{"formula": "AgAl3As2Te2", "sg": "P-4m2", "case": "+1.6% biaxial strain in the (100) plane", "xc": "PBEsol", "volume [Å³/atom]": 26.7}
{"formula": "ruthenium(VIII) oxide (RuO4)", "sg": "#121", "case": "under 6 GPa pressure", "xc": "rVV10", "volume [Å³/atom]": 12.5}
{"formula": "Mg2Zn3SSe4", "sg": "#160", "case": "-0.8% (10-10) biaxial strain", "xc": "PBE0", "volume [Å³/atom]": 23.4}
{"formula": "TiAu intermetallic", "sg": "#123", "xc": "AM05", "volume [Å³/atom]": 16.2, "measured": "TiAu (Pm-3m): volume = 17.23 Å³/atom (diffraction)"}
{"formula": "Ag2Cu intermetallic", "sg": "#139", "xc": "r2SCAN+D3(BJ)", "volume [Å³/atom]": 15.0}
{"formula": "Al4AsBi3", "sg": "#215", "xc": "OFR2", "volume [Å³/atom]": 29.2}
{"formula": "Hf2PdCu3 intermetallic", "sg": "#99", "xc": "r2SCAN+D3(BJ)+SOC", "volume [Å³/atom]": 15.1}
{"formula": "IrAsTe", "sg": "#31", "xc": "LDA", "volume [Å³/atom]": 20.3}